DFT results

- ZrBa6Te3Se5 [Fmm2]: DFT-HSE06 theoretical VBM–CBM gap 2.31 eV
- NiWO4 [P2/c], +3% biaxial strain in the (100) plane: BLYP+U (remark: not the ground state) theoretical VBM–CBM gap 2.36 eV [lab value: unstrained NiWO4 (wolframite, P2/c): band gap = 2.97 eV]
- TaNbO2Br4I2 [Cm], +1.6% uniaxial strain along [001]: HSEsol theoretical VBM–CBM gap 1.69 eV
- PbCdLi2Br6 [R3]: HISS theoretical VBM–CBM gap 4.35 eV
- La3YAl8 [P3m1]: OFR2 theoretical VBM–CBM gap 0.00 eV
- B33 HfPt [Cmcm]: DFT-r2SCAN theoretical VBM–CBM gap 0.00 eV
- PdSrF6 [Fm-3m], lattice parameters set to CaPdF6 values: GW (G0W0@r²SCAN) theoretical VBM–CBM gap 6.76 eV
- GaSb (gallium antimonide) [P6_3mc], lattice parameters set to InSb values: N12-SX theoretical VBM–CBM gap 0.00 eV [lab value: unstrained GaSb (phase not stated): band gap = 0.7 eV (single crystal, 298 K, E0 transition, optical measurement)]
- KRb2TeH [P4/mmm]: DD-PBE0 theoretical VBM–CBM gap 4.14 eV
- Al2Ag2STeSe2 [C2], +1% biaxial (001) strain at constant perpendicular cell length: B1WC theoretical VBM–CBM gap 2.15 eV
- VWNbO9 [P3m1]: r²SCAN-L theoretical VBM–CBM gap 0.00 eV
- MgGePAs [I2_12_12_1], lattice parameters set to MgSnPAs values: HSEsol theoretical VBM–CBM gap 1.24 eV
- Mg2GaGe [R3m]: DFT (LDA) theoretical VBM–CBM gap 0.00 eV
- Al3WHf2 [R-3m], +3% strain along [0001], no Poisson relaxation: r²SCAN+SOC theoretical VBM–CBM gap 0.00 eV
- CuNiAuHf [Pmmm]: MS-PBEl theoretical VBM–CBM gap 0.00 eV
- ZnBa2F6 [P-3m1], +0.75% strain applied along the [0001] axis: DFT-HSE06 theoretical VBM–CBM gap 8.29 eV
- V2TiCN2 [Cm]: HSEsol theoretical VBM–CBM gap 0.00 eV
- BaCa2P2 [P-3m1]: DFT-PBEsol theoretical VBM–CBM gap 1.39 eV
- CsCdP [P-6m2]: PBEsol+D3(BJ) theoretical VBM–CBM gap 0.44 eV
- SrAl2B2O7 [R32]: HSE12s theoretical VBM–CBM gap 6.65 eV
- CdAuAgMgCa [C222_1]: DFT-PBEsol theoretical VBM–CBM gap 0.00 eV
- Au2KRbSeS [Amm2], biaxial ε∥ = +0.5%, (001) plane: DFT-HSE06 theoretical VBM–CBM gap 2.85 eV
- Hf3S5Se [Cm]: LDA (VWN) theoretical VBM–CBM gap 0.77 eV [lab value: Hf3S5Se (alloy, P-3m1): band gap = 1.73 eV (300 K, optical absorption edge)]
- AlYSi [I4_1md]: DFT-HSE06 theoretical VBM–CBM gap 0.00 eV